First-principles data

PuRu<sub>2</sub>Si<sub>2</sub> (Fmmm), +3.6% biaxial strain in the (001) plane
functional: optB86b-vdW
remark: not the ground state
net magnetic moment μ: 0.00 μ_B/atom

Pd<sub>4</sub>In<sub>3</sub>Sn<sub>2</sub>Sb (P3m1)
functional: LDA
remark: doubtful: it includes the strain energy of another functional's geometry
ΔH<sub>f</sub>: -0.43 eV/atom

La3Pd4Ag4 (Immm)
functional: SevenNet-0 (machine-learned potential)
G<sub>Hill</sub>: 14.79 GPa
Hill-averaged Young's modulus: 41.86 GPa
VRH Poisson's ratio: 0.415
isotropic aggregate V<sub>P</sub>: 3.429 km s⁻¹
transverse elastic wave velocity in the polycrystal: 1.308 km s⁻¹
elastic-constant Debye temperature T<sub>D</sub>: 157.1 K

Pb<sub>4</sub>MgS<sub>5</sub> (I4)
functional: WC
theoretical band-gap energy: 1.04 eV

Ba<sub>2</sub>Ag<sub>2</sub>HfSe<sub>4</sub>S (Cm)
functional: PBEsol
mean bond length between the Hf site and its 6 nearest neighbours: 2.649 Å

La5ZnPb3 (P63/mcm)
functional: PBEsol
V/N: 30.7 Å^3/atom

NaBaAgGeS<sub>4</sub> (I-4)
functional: HSE06
ΔH<sub>f</sub>: -1.11 eV/atom

Ta2HfVC3 (Cm)
functional: PET-OMat-S (machine-learned potential)
remark: without LO-TO splitting
ω<sub>max</sub>(Γ): 720 1/cm

calcium ferrite-type CaAl<sub>2</sub>O<sub>4</sub>
functional: LC-ωPBE
theoretical band-gap energy: 12.63 eV

SrMg<sub>2</sub>O<sub>3</sub> (Immm), on the lattice of BaMg2O3
functional: HSE06
electron effective mass: 0.36 m_e

CsVCl<sub>3</sub> (P6<sub>3</sub>/mmc), +1.5% biaxial strain in the (0001) plane
functional: r²SCAN
remark: doubtful: the run may have ended in a false, metastable or unconverged electronic or spin state
net magnetic moment μ: 0.45 μ_B/atom

NaAgS (Cmme)
functional: r²SCAN
remark: doubtful: it includes the strain energy of another functional's geometry
ΔH<sub>f</sub>: -0.73 eV/atom

Zn2SSe (Cm), -1% uniaxial strain along [100]
functional: r²SCAN
lattice parameter a: 14.33 Å
b-axis length: 3.913 Å
length of lattice vector c: 6.749 Å
ρ: 4.773 g/cc
mean NN distance: 2.364 Å
shortest S–neighbor distance in the first coordination shell: 2.331 Å

ordered CsK<sub>0.5</sub>Rb<sub>0.5</sub>Se<sub>3</sub> (Cm)
functional: r²SCAN
V/N: 35.8 Å^3/atom

LiLu<sub>2</sub>NbO<sub>6</sub> (P2<sub>1</sub>/c)
functional: SevenNet-0 (machine-learned potential)
ΔH<sub>f</sub>: -3.09 eV/atom

NbRh (Pmma)
functional: PBEsol
V/N: 15.3 Å^3/atom
observed: NbRh (P4/mmm): volume 15.38 Å³/atom (diffraction)